When WSe2 (P63/mmc) is measured, the band gap is 1.3 eV (2H, time-resolved ARPES). With evGW0@r²SCAN, we obtain for 2H-tungsten diselenide (space group #194) a calculated widest DOS gap near the Fermi level EF of 1.481 eV and a calculated energy separation between the highest filled and lowest empty states of 1.481 eV.